CdVO3 (space group Cmcm) | r²SCAN | electron effective mass: 0.88 m_0
HfNi5 (space group Cmmm) | HISS | electronic DOS in a window of about ±0.2 eV centered on the Fermi energy: 0.309 states/eV per atom
RbBiOTe (space group R3m) | r²SCAN (remark: doubtful) | orientationally averaged effective hole mass (harmonic average): 0.281 m_0
Heusler TiCo2Al (space group Fm-3m), +2% uniaxial strain along [110], other dimensions held | vdW-DF-cx | total magnetic moment per atom: 0.2 μB/atom; vs measured: unstrained TiCo2Al (L2_1, Fm-3m): saturation moment per atom 0.175 μB
brookite (TiO2), -0.8% [001] uniaxial strain | GFN1-xTB (tight binding) | computed energy gap: 2.1 eV; vs measured: unstrained TiO2 (brookite, Pbca): band gap 3.0 eV
TiCrRu5Ir (space group Amm2), at 8 GPa | TM | electronic DOS in a window of about ±0.2 eV centered on the Fermi energy: 1.010 states/eV per atom
Ni2Ta4S7O5 (space group Amm2) | MACE-MPA-0 (machine-learned potential) | G_VRH: 18.29 GPa | Young's modulus (Voigt–Reuss–Hill average): 48.20 GPa | frequency of the highest optical mode at Γ in the computed cell: 836.5 1/cm | Poisson's ratio (Hill): 0.317 | polycrystalline longitudinal elastic wave velocity vl: 3.603 km s⁻¹ | transverse wave speed cT in a polycrystalline solid: 1.864 km s⁻¹
Ti2PdAl3 (space group R-3m) | PBEsol+DMFT | highest long-lived on-site d-electron moment in the paramagnetic (PM) phase: 0.485 μ_B | maximum instantaneous local moment of a d shell: 1.703 μ_B | mass enhancement factor: 1.369
Cs2NaIrO6 (space group Fm-3m) | PBEsol (remark: without LO-TO splitting) | highest-frequency Γ mode without LO–TO splitting: 758 1/cm
Ar (space group Pm-3n) | HSE06+BSE | Eb (lowest direct exciton): 2.496 eV | E_opt (first bright exciton): 7.473 eV | n(589 nm) with excitonic effects: 1.362; vs measured: Ar (fcc, Fm-3m): exciton binding energy 2.36 eV (Wannier series Rydberg from n>1 states; n=1 exciton deviates, exciton series spectra); Ar (solid, Fm-3m): refractive index 1.29 (20 K)
MnIrPtAu (space group Pmmm) | r²SCAN | total magnetic moment per atom: 0.0 μB/atom
zinc blende GaAs (space group F-43m) | HSE06 (remark: without LO-TO splitting) | highest-frequency Γ mode without LO–TO splitting: 268 1/cm; vs measured: highest zone-centre phonon 268.2 cm⁻¹ (far-infrared ellipsometry)
BaCa2MgO (space group P4/mmm) | WC | B0: 40 GPa
Ga2Al2N3P (space group Cmm2), +1.5% biaxial strain parallel to (001), zero out-of-plane strain | r²SCAN | computed direct band gap: 0.493 eV
CrB2 (space group R-3m) | HSE12s+SOC | mean atomic volume: 7 Å^3/atom; vs measured: CrB2 (P6/mmm): volume 7.82 Å³/atom (diffraction)
AcAg2BS4 (space group I222), -3.6% [100] uniaxial strain | r²SCAN | ΔE vs. the undeformed cell: 6.065 meV atom⁻¹ | σ (uniaxial, tension positive): -2.648 GPa